Simulation summary

YLuO3 (0001) surface (space group R-3), 14.9 Å film
functional: HSE06 hybrid DFT
computed bandgap: 3.46 eV

YSc2N3 (space group Pmmn)
functional: HISS
computed bandgap: 1.51 eV

La4AgIn (space group P4/mmm)
functional: HSE06 hybrid DFT
computed bandgap: 0.00 eV

2H-tungsten(IV) telluride (space group P6_3/mmc), ultrathin sheet, 1 layer
functional: HSE06 hybrid DFT
computed bandgap: 1.46 eV
measured: WTe2 (6-layer polytype, Pmn21): band gap = 0.03 eV (film, doped, 2 layers, 10 K, ARPES)

CoPdNi2 (space group I-4m2)
functional: rMS-RPBEl
computed bandgap: 0.00 eV

Y2Au (space group Pnma)
functional: DFT-LDA
computed bandgap: 0.00 eV

VPdAu (1 1 0) surface (space group I4mm), 7.8 Å film
functional: MVS
remark: doubtful
computed bandgap: 0.00 eV

CoIn2, (101)-oriented slab, about 8 Å thick, with Ni for the outermost Co
functional: HSE06 hybrid DFT
computed bandgap: 0.00 eV